monoclinic Nb1 P4 Ta1 (Cm, #8)
functional: PBE
lattice constant a: 8.899 Å
lattice constant b: 3.287 Å
lattice constant c: 7.552 Å
density: 6.846 g/cm³
mean distance to the nearest neighbour: 2.468 Å
β of the conventional cell: 119.1 °

V2WC3 (P-62c), (10-10) surface, 12.8 Å film
functional: r2SCAN
remark: doubtful: it includes the strain energy of another functional's geometry
surface energy: 3.03 J/m²

orthorhombic Cd3 S2 Se1(010) surface (Imm2, #44), thickness t = 18.8 Å
functional: HSE06@PBE
electron affinity: 4.44 eV

cubic Co1 Mo1 Si1(110) surface (F-43m, #216), thickness t = 5.9 Å
functional: PBE
mean distance to the nearest neighbour: 2.328 Å
distance between the film's outermost nuclei: 4.051 Å
shortest distance between two atoms: 2.257 Å

AlTaO4 (I41md), (110) surface, 6.9 Å film
functional: LAK
ionization potential: 8.36 eV

orthorhombic Al1 As3 Ga1 In1 (Imm2, #44), neutral Li in an interstitial position (Li_i), 30-atom simulation cell, with respect to the elemental phases
functional: PBEsol
formation energy: 0.10 eV

cubic Lu1 Pd3 (Pm-3m, #221), neutral Pd-on-Lu antisite (Pd_Lu), 32 atoms/cell
functional: PBE
remark: doubtful
density of states within about 0.4 eV of the Fermi level: 0.661 states/eV per atom

monoclinic C1 Ge10 Si1 Sn4 (Pm, #6)
functional: AM05
formation energy: 0.25 eV per atom

monoclinic N6 Ti5 Zr1 (C2/m, #12), neutral Ti vacancy (V_Ti) (site 2 of 3), 36 atoms/cell
functional: r2SCAN
density of states within about 0.4 eV of the Fermi level: 0.346 states/eV per atom

hexagonal Be1 Si1 Zr1 (P63/mmc, #194), neutral Si vacancy (V_Si), 24-atom simulation cell, with respect to the elemental phases
functional: LDA
remark: doubtful
formation energy: 3.84 eV

InGaSb2 (Cm), Se substituting for Sb (next to 1 Ga and 3 In), under +2% of biaxial strain in the (11-20) plane ({110} on the underlying cubic axes), 1 in 18
functional: PBE+D4
density of states within about 0.4 eV of the Fermi level: 0.113 states/eV per atom

YAl2N3 (Cmc21)
functional: PBE
remark: doubtful: it includes the strain energy of another functional's geometry
formation energy: -1.45 eV per atom

cubic Fe(001) surface (Fm-3m, #225), thickness t = 3.4 Å
functional: vdW-DF-cx
net magnetic moment: 2.69 μB per atom

trigonal Al1 In1 N3 Sc1(11-20) surface (P3m1, #156), thickness t = 6.2 Å
functional: PET-MAD-S 1.6 (machine-learned potential)
surface energy: 2.17 J/m²

orthorhombic Au2 S3(010) surface (Fdd2, #43), thickness t = 10.6 Å
functional: PBEsol
ionization potential: 5.21 eV

Heusler MnNi2Sb (Fm-3m, #225)
functional: LDA
volume: 12.9 Å³ per atom
observed: volume = 13.50 Å³/atom (diffraction)